Calculated properties

We ran MACE-MPA-0 (machine-learned potential) on cubic Laves phase YCo2 and found that its lowest zone-center optical phonon frequency (negative if imaginary) is 89.01 1/cm.

When GaAlSTeSe [P1] (-1.5% biaxial strain in (100), no Poisson relaxation) is calculated with rSCAN, the direction-averaged hole mass m_h (harmonic mean) is 0.583 mₑ, the energy difference ΔE with respect to the unstrained lattice is 3.744 meV/atom and the mean biaxial stress (tension positive) is -1.366 GPa.

We ran PBEsol on Ag2CaCl4 [C2/m] and found that its aggregate shear-wave velocity V_S is 1.366 km/s and its elastic Debye temperature θ_D is 156.7 K.

As measured, unstrained Ta2C (P-3m1) has a volume of 13.77 Å³/atom (293 K, diffraction). When α-Ta2C [P-3m1] (under biaxial strain of -1.5% in the (10-10) plane) is calculated with PBEsol, the V/N is 13 Å^3/atom.

As measured, unstrained Co0.75Mn0.25 (alloy, Fm-3m) has a saturation moment per atom of 0.5 μB (magnetisation). When MnCo3 [P63/mmc] (+2% biaxial strain in the (0001) plane) is calculated with r2SCAN-L, the net magnetization is 0.7 Bohr magnetons per atom.

We ran PBEsol on NbAlF5 [Immm] (remark: doubtful: a missing or small moment may come from starting with too little spin, or none) and found that its V/N is 13 Å^3/atom.

We ran PBEsol+DMFT on La2MnIr3P4 [P-4m2] and found that its largest local d moment surviving at long times in the paramagnet is 1.204 μ_B, its largest instantaneous d-electron local moment is 2.266 μ_B and its ratio of the quasiparticle effective mass to the band mass is 1.535.

We ran PBEsol+SOC on ZrPo [P63/mmc] (remark: doubtful: it includes the strain energy of another functional's geometry) and found that its formation energy from the elements is -0.2 eV/atom.

When Hg2Cd3Se4Te [Imm2] is calculated with r2SCAN (remark: doubtful: the gap is so narrow that the bands may be crossed or inverted), the calculated E_gap is 0.1 eV.

We ran HSE06 on PtPdV6Si4 [Pm] (-3% uniaxial strain along [010]) and found that its density of states within about 0.4 eV of the Fermi energy is 0.431 states/eV per atom, its energy difference ΔE with respect to the unstrained lattice is 5.205 meV/atom and its stress along the uniaxial loading direction (positive for tension) is -3.482 GPa.

When MgZn5Se2Te4 [P3m1] is calculated with PET-OMat-S (machine-learned potential) (remark: without LO-TO splitting), the maximum zone-center phonon frequency (no LO-TO splitting) is 293 1/cm.

When ZrIrNiSn [R3m] (+1.2% strain applied along the [11-20] axis) is calculated with LDA (VWN), the density of states within about 0.2 eV of the Fermi energy is 0.767 states/eV per atom and the mean magnitude of the group velocity on the Fermi surface is 3.062 10⁵ m/s.